[r2SCAN+rVV10] B2 CaTe, at p = 1.5 GPa: mean atomic volume = 28.9 A^3/atom; vs measured: CaTe (Fm-3m) at ambient pressure: volume = 31.93 Å³/atom (diffraction)
[MACE-MPA-0 (machine-learned potential)] PdP₂ in C2/c: mean atomic volume = 17.1 A^3/atom
[GGA-PBEsol] Pb₃SeTe₂ in P3̄m1: mean atomic volume = 31.7 A^3/atom
[rev-vdW-DF2] TiNbWAl₉ in Fmm2: mean atomic volume = 15.5 A^3/atom
[r²SCAN] Pb in Im-3m: mean atomic volume = 31.0 A^3/atom; vs measured: Pb (Fm-3m): volume = 30.32 Å³/atom (diffraction)
[LAK] Sc₃MoRu₄ in P4/mmm: mean atomic volume = 16.7 A^3/atom
[HSE] Mo₂Ni in I4/mcm: mean atomic volume = 13.8 A^3/atom
[r²SCAN] Sc6Bi2SbS3 in C2/m, -0.8% uniaxial strain along [010]: mean atomic volume = 21.6 A^3/atom
[r2SCAN+rVV10] TiReSeTe₃ in P3m1: mean atomic volume = 25.4 A^3/atom
[rSCAN] CaPbSe2 in P4/mmm: mean atomic volume = 28.0 A^3/atom
[optB88-vdW] Hf4NiSi in I422: mean atomic volume = 18.3 A^3/atom
[HSE] AcCuF₆ in C2/m, at p = 2.5 GPa: mean atomic volume = 12.4 A^3/atom
[HSE] MnRuAl in P4/nmm: mean atomic volume = 12.3 A^3/atom
[DFT-LDA] ZnWO4 in P2/c, +1.2% uniaxial strain along [001]: mean atomic volume = 10.7 A^3/atom; vs measured: unstrained ZnWO4 (P2/c): volume = 11.07 Å³/atom (293 K, diffraction)
[GGA-PBEsol] ordered Si₀.₅Ge₀.₅ in Amm2: mean atomic volume = 21.3 A^3/atom
[TM] BeZn₂PbTe₄ in P4̄2m: mean atomic volume = 30.3 A^3/atom
[PET-MAD-S 1.6 (machine-learned potential)] WAl5 in R32, +3.6% uniaxial strain along [1-100]: mean atomic volume = 15.4 A^3/atom
[HSE] TlSe-type InGaTe2 in I4/mcm, at 4 GPa: mean atomic volume = 27.3 A^3/atom
[r2SCAN+SOC] Li2MgCdBiSb in Pmm2: mean atomic volume = 25.4 A^3/atom
[AM05] Ti₂Rh in I4/mmm: mean atomic volume = 14.8 A^3/atom
[r²SCAN] Mg₃Sb₂O₈ in R3̄m: mean atomic volume = 11.9 A^3/atom
[MACE-MPA-0+D3(BJ) (machine-learned potential)] ordered Na₁.₅Li₀.₅SrO₂ in Cm, -2% isotropic strain within the (100) plane: mean atomic volume = 14.2 A^3/atom
[rSCAN] Y₂MgAl in P4/mmm: mean atomic volume = 25.3 A^3/atom
[PET-MAD-S 1.6+D3(BJ) (machine-learned potential)] K3RbBr4 in Cmmm: mean atomic volume = 36.4 A^3/atom
[DFT-LDA] Tl₃TeI in C2/m: mean atomic volume = 35.0 A^3/atom
[TM] K4SnPbSe2Te2 in Pm: mean atomic volume = 38.9 A^3/atom
[GGA-PBEsol] TaCr in Pm-3m: mean atomic volume = 14.4 A^3/atom
[BLYP] Ag₃WO₃F₃ in R3: mean atomic volume = 15.9 A^3/atom
[BEEF-vdW] orthorhombic GeS in Pnma: mean atomic volume = 23.3 A^3/atom; vs measured: volume = 20.54 Å³/atom (diffraction)
[WC] MnRh₂ in C2/m (remark: not the ground state): mean atomic volume = 13.3 A^3/atom
[r2SCAN+rVV10] Nb₂Co in I4/mcm: mean atomic volume = 15.3 A^3/atom
[GGA-PBEsol] Sc2CuIn in P4/mmm, at 1 GPa: mean atomic volume = 18.9 A^3/atom